Computed values

Compound  Symmetry  measured  Functional  Hydrostatic bulk modulus [GPa]
AgTi2P3O12  R-3c  -  r²SCAN  141
NbRuB3  Cmcm  -  r²SCAN  296
ScGaTe3  Pnma  -  r2SCAN+rVV10  26.2
Al3MoV12  Pmmm  -  r²SCAN  165
RhTaB  Cmcm  -  r²SCAN  265
CuTi4C2S  P-6m2  -  r²SCAN  161
ScVO4  P2/c  ScVO4 (zircon, I41/amd): bulk modulus = 178 GPa (300 K, high-pressure powder XRD)  r²SCAN  144
BaSr2LaRh  P4/mmm  -  r²SCAN  20.0
TiO2  Pbcn  TiO2 (phase not stated): bulk modulus = 208 GPa  r²SCAN  206
NiAsS  Pmn21  -  r²SCAN  104
Ba4PdGa3  Pmm2  -  r²SCAN  25.1
C10H6CuN4NiS4  P42/mmc  -  r2SCAN+rVV10  23.7
IrRuBa2Si2  P-4m2  -  r2SCAN+rVV10  22.6
RuBa2N2  I4/mmm  -  r²SCAN  60.9
Pt3RhSr2Ge4  P-4m2  -  r²SCAN  107
SrGeIrO5  C2/c  -  r²SCAN  120
Sc2GeO5  C2/c  -  r²SCAN  125
ZnSeO3  Pnma  -  r²SCAN  94.0
MgCaTe2  R-3m  -  r2SCAN+rVV10  46.3
Ag4ZnPd3O8  C2/m  -  r²SCAN  130
CdS  P42/mnm  CdS (P63mc): bulk modulus = 62 GPa  r2SCAN+rVV10  54.4
Zr2Bi5O12  C2/m  -  r²SCAN  79.1
ScPO4  P6422  -  r²SCAN  95.1
Au3ZrSc2  P2/m  -  r²SCAN  114